Simulation summary

DFT (PBEsol) run on half-Heusler MgNiSb finished: formation energy = -0.43 eV atom⁻¹
DFT (PBEsol) run on GeRu₂Ti (P4/mmm, #123) finished: formation energy = -0.58 eV atom⁻¹
DFT-LDA run on t-lanthanum vanadate finished: formation energy = -3.34 eV atom⁻¹
DFT (PBEsol) run on In₃Sn (I4/mmm, #139) finished: formation energy = 0.00 eV atom⁻¹
DFT (PBEsol) run on TaTiRu2 (P4/mmm) finished: formation energy = -0.53 eV atom⁻¹
DFT (PBE) run on AlC₂Nb (P3m1, #156) (remark: doubtful: it includes the strain energy of another functional's geometry) finished: formation energy = 0.00 eV atom⁻¹
DFT-LDA run on CdZn3Se4 (Cm) finished: formation energy = -0.62 eV atom⁻¹
DFT (PBEsol) run on rock-salt zirconium nitride finished: formation energy = -1.93 eV atom⁻¹ [experimental value: formation enthalpy = -87 kcal/mol (298 K)]
r2SCAN+rVV10 run on w-BN (P63mc) (remark: doubtful: it includes the strain energy of another functional's geometry) finished: formation energy = -1.41 eV atom⁻¹ [experimental value: formation enthalpy = -262 kJ/mol (w-BN (wurtzitic), 298 K, derived from measured w-BN to h-BN transformation enthalpy, differential scanning calorimetry)]
DFT (PBEsol) run on Cd2TeS (Cm) finished: formation energy = -0.46 eV atom⁻¹
DFT (PBEsol) run on AgIn₂Ti (P3m1, #156) finished: formation energy = 0.09 eV atom⁻¹
r2SCAN meta-GGA run on SiVW (F-43m, #216) finished: formation energy = 0.52 eV atom⁻¹
SevenNet-l3i5 (machine-learned potential) run on ZnSiN₂ (zinc silicon nitride) (R-3m, #166) finished: formation energy = -0.34 eV atom⁻¹
r2SCAN meta-GGA run on A15 niobium-tin (Pm-3n, #223) finished: formation energy = -0.23 eV atom⁻¹ [experimental value: NbSn0.3333 (alloy, Pm-3n): formation enthalpy = -21.59 kJ/mol, or -0.1678 eV/atom (298 K, Knudsen effusion mass spectrometry at high temperature)]
r2SCAN+D3(BJ) run on wurtzite zinc selenide (P6₃mc, #186) finished: formation energy = -0.83 eV atom⁻¹ [experimental value: ZnSe (F-43m): formation enthalpy = -163.2 kJ/mol (298 K)]
PW91 run on Li₅Zr₂ (R-3m, #166) finished: formation energy = 0.36 eV atom⁻¹
DFT (PBEsol) run on RbO2 (I4/mmm) finished: formation energy = -0.83 eV atom⁻¹ [experimental value: RbO2 (CaC2 type, I4/mmm): formation enthalpy = -288 kJ/mol]
r2SCAN meta-GGA run on B2 RhY finished: formation energy = -0.90 eV atom⁻¹ [experimental value: formation enthalpy = -152.2 kJ/mol (powder, direct synthesis calorimetry at 1473 K)]
DFT (PBEsol) run on N₂TiW (P-6m2, #187) finished: formation energy = -1.20 eV atom⁻¹
DFT (PBE) run on GaAlBP3 (P3m1) finished: formation energy = -0.24 eV atom⁻¹
DFT (PBEsol) run on CNb₂Zr (P6₃/mmc, #194) finished: formation energy = -0.33 eV atom⁻¹
PET-OMAD-S (machine-learned potential) run on Heusler GaHfPd₂ finished: formation energy = -0.75 eV atom⁻¹
DFT (PBE) run on CrB-type NbB (Cmcm) finished: formation energy = -0.82 eV atom⁻¹
DFT (PBE) run on CNNbW (P3m1, #156) (remark: doubtful: it includes the strain energy of another functional's geometry) finished: formation energy = -0.64 eV atom⁻¹